MgZnSSe (space group Pmm2, orthorhombic), under biaxial strain of +0.8% in the (010) plane; PET-OMat-S (machine-learned potential); volume: 23.6 Å³/atom
rock-salt lithium chloride, at 7.5 gigapascals; PBE; volume: 14.5 Å³/atom; vs experimental value: LiCl (Fm-3m) at ambient pressure: volume = 17.00 Å³/atom (diffraction)
GeSi₃ (space group P3m1, trigonal); PBEsol; volume: 20.7 Å³/atom
bct indium, at 0.5 gigapascals; r²SCAN; volume: 26.0 Å³/atom; vs experimental value: In (I4/mmm) at ambient pressure: volume = 26.14 Å³/atom (diffraction)
ZrScN₂ (space group Pmmn, orthorhombic), 2/2 SL; r²SCAN; volume: 11.7 Å³/atom
rock-salt calcium oxide, uniaxial strain ∥ [001]: -1.5%; PBE; volume: 14.2 Å³/atom; vs experimental value: unstrained CaO (Fm-3m): volume = 13.95 Å³/atom (298 K, diffraction)
Pt (space group Fm-3m), +1.5% uniaxial strain along [110]; r²SCAN; volume: 15.3 Å³/atom; vs experimental value: unstrained Pt (Fm-3m): volume = 15.09 Å³/atom (diffraction)
HgZnTe₂ (space group P3m1, trigonal); rSCAN; volume: 31.9 Å³/atom
MgHg2Te3 (space group I-4m2); PET-OMAD-S (machine-learned potential); volume: 34.2 Å³/atom
hexagonal ReB2 (space group P63/mmc), at 12 GPa; PET-MAD-S 1.6 (machine-learned potential); volume: 8.7 Å³/atom; vs experimental value: ReB2 (P63/mmc) at ambient pressure: volume = 9.08 Å³/atom (diffraction)
face-centered cubic rhodium, at 10 gigapascals; GFN1-xTB (tight binding); volume: 13.6 Å³/atom; vs experimental value: Rh (Fm-3m) at ambient pressure: volume = 13.75 Å³/atom (diffraction)
Ti (space group Fm-3m), +0.8% biaxial strain in the (111) plane; optB86b-vdW; volume: 17.0 Å³/atom; vs experimental value: unstrained Ti (P63/mmc): volume = 17.66 Å³/atom (diffraction)
AlBN₂ (space group P3m1, trigonal), uniaxial strain ∥ [1-100]: -2.25%; PET-OMat-S (machine-learned potential); volume: 8.3 Å³/atom
Rb₄BrF₃ (space group Pm-3m, cubic); PET-OMAD-S (machine-learned potential); volume: 28.5 Å³/atom
TaWC2 (space group P-6m2); WC; volume: 10.8 Å³/atom
zinc-blende boron phosphide (space group F-43m, cubic), uniaxial strain ∥ [111]: +0.75%; r²SCAN; volume: 11.7 Å³/atom; vs experimental value: unstrained BP (F-43m): volume = 11.77 Å³/atom (diffraction)